Calculated properties

Crystal; Space group; System; Functional; Result; experiment
titanium platinum nickel silicide (TiPtNi2Si4); Pm, monoclinic; -; PET-OMat-S (machine-learned potential); "Hill shear modulus 40.17 GPa; Young's modulus (Voigt–Reuss–Hill average) 110.6 GPa; ν (Hill average) 0.377; longitudinal wave velocity of the polycrystalline aggregate 5.449 km s⁻¹; polycrystalline transverse sound velocity 2.422 km s⁻¹; θD^el 335.0 K"; -
vanadium tin selenide (VSnSe4); -; nanosheet; PBEsol; "DOS near EF (about ±0.2 eV) 0.415 states/eV per atom; maximum site-projected spin moment 0.429 Bohr magnetons"; -
B2AlN3; P3m1, trigonal; -; PBEsol; volume per atom 7.4 Å^3/atom; -
tetragonal stannous oxide; -; -; LDA; volume per atom 16.5 Å^3/atom; volume = 17.46 Å³/atom (diffraction)